Simulation summary

In the lab, unstrained Al2O3 (R-3c) shows a band gap of 8.8 eV. According to PBE, alpha-Al2O3 (R-3c) (-3.6% biaxial strain in the (0001) plane, other dimensions held) has a calculated electronic band gap of 6.76 eV.

According to LDA, Sc₂YN₃ (No. 71) has an E_f of -2.44 eV/atom.

At the PBE level, Ba3ZrSn2O9 (P4/mmm) shows a directional harmonic mean hole mass ⟨1/m_h*⟩⁻¹ of 1.282 m_e.

According to PBE, Zr₂BiNaO₆ (No. 99) has an effective mass of electrons of 1.02 m_e.